Simulation summary

- InS in C2/m, nanosheet, 3 layers thick: PBE+D3(BJ) calculated energy gap 1.85 eV; vs observed: bulk InS (Pnnm): band gap = 1.9 eV (single crystal, 300 K, optical measurements)
- Pt2S2SeTe in P3m1, neutral Se-on-Te antisite, cell size N_atoms = 24: rev-vdW-DF2 average outward displacement of the defect's nearest neighbors -0.027 Å, maximum host-atom displacement 0.100 Å
- HfTa4C5 in C2/m, neutral C vacancy (next to 2 Hf and 4 Ta), 30-atom cell: r2SCAN+D3(BJ) near-Fermi-level density of states (DOS, window half-width ≈ 0.4 eV) 0.282 states/eV per atom
- Sc2BiO4Br in P4/mmm: DFT (PBE) harmonic average of the effective mass of holes over crystal directions 1.360 m_e, Voigt–Reuss–Hill shear modulus 22.65 GPa, polycrystalline Young's modulus (Hill) 62.85 GPa, elastic constant C11 153.3 GPa, elastic constant C12 85.19 GPa